| Compound | Symmetry | expt. | Method | Remark | ω_max(Γ) [1/cm] |
|---|---|---|---|---|---|
| brownmillerite-type Sr2Fe2O5 | Ima2, orthorhombic | highest zone-centre phonon 660 cm⁻¹ (Raman) | r2SCAN+U | without LO-TO splitting | 695 |
| Na2Ge(OH)6 | P-3, trigonal | - | r2SCAN | without LO-TO splitting | 3694 |
| chalcopyrite BeGeAs2 | - | - | HSE06 | without LO-TO splitting | 554 |
| AgIn5Te8 | P-42m, tetragonal | - | r2SCAN+rVV10 | without LO-TO splitting | 191 |
| ZnAl2GeN4 | I-42m, tetragonal | - | r2SCAN | without LO-TO splitting | 740 |
| Cd2ZnSe3 | Imm2, orthorhombic | - | HSEsol | without LO-TO splitting | 217 |
| DyO(NO3) | Pcca, orthorhombic | - | r2SCANh | without LO-TO splitting | 1711 |
| K2Zn6O7 | P42/mnm | - | r2SCANh | without LO-TO splitting | 756 |
| La2O2Te | I4/mmm, tetragonal | - | r2SCAN | without LO-TO splitting | 416 |
| Bi2FeGaO6 | P1, triclinic | - | r2SCAN+U | without LO-TO splitting | 675 |
| LaZrSbO6 | P312, trigonal | - | r2SCANh | without LO-TO splitting | 675 |
| ScSbS3 | Pnma, orthorhombic | - | r2SCAN+rVV10 | without LO-TO splitting | 368 |
| Zn2SeS | P-4m2, tetragonal | - | r2SCANh | without LO-TO splitting | 288 |
| CuCr2O4 | I41/amd | - | HSE06 | without LO-TO splitting | 691 |
| Sr2Cu(OH)6 | P2_1/c, monoclinic | - | r2SCAN+U | without LO-TO splitting | 3689 |
| AgFeV2O7 | P-1, triclinic | - | r2SCAN+U | without LO-TO splitting | 970 |